Simulation summary

formula; space group; case; experiment; method; remark; result
CaRhFeAsP; Imm2; +1.5% shear strain between [010] and [001]; -; MS2; -; DOS near EF (about ±0.2 eV) 0.400 states/eV per atom
tetragonal Cd₃Mg₂Se₅; I4̄m2; -; -; r2SCAN; -; calculated minimum direct band gap 1.797 eV
monoclinic Bi₅Ir₂O₁₂; C2/m; -; -; SevenNet-0 (machine-learned potential); -; ΔHf -1.10 eV/atom
trigonal Cd₃S₃TeZn; P3m1; -; -; HSE06; -; calculated band-gap energy 0.64 eV
B2 AlFe; -; +3% shear, axes [001] and [110]; unstrained AlFe (Pm-3m): band gap = 0 eV (metallic, no gap); r2SCAN; -; calculated band-gap energy 0.00 eV
monoclinic Cd₃Mg₄MnS₄Te₄; Cm; uniaxial strain ε = +4.5% along [010]; -; AM05; -; highest spin moment of any atom 4.445 Bohr magnetons
rhombohedral Mo₂N₃Ta; R32; -; -; PBEsol; -; lowest optical-branch frequency at the BZ center (negative for an imaginary mode) 191.6 cm⁻¹
orthorhombic Mg₂Si; Pnma; -; -; r²SCAN+rVV10; -; DOS near EF (about ±0.4 eV) 0.163 states/eV per atom
orthorhombic OSiSn₃; Cmcm; -; -; MACE-MPA-0 (machine-learned potential); doubtful: it relaxed to a cell whose proportions differ from the given one's by over 8%; lowest optical-branch frequency at the BZ center (negative for an imaginary mode) -227.7 cm⁻¹
NpP; Fm-3m; -; -; PBEsol+SOC; doubtful: the average over energy may be far from the value at the Fermi level itself, and can even change the other way; DOS near EF (about ±0.2 eV) 2.650 states/eV per atom
Ta6W5Nb; Immm; -1% biaxial strain in the (001) plane; -; PBEsol; -; atomic volume 16.5 A^3/atom
hexagonal SiTe; P6₃mc; -; -; vdW-DF; -; relative energy E_rel (reference: Cmc21 structure) 357.3 meV/atom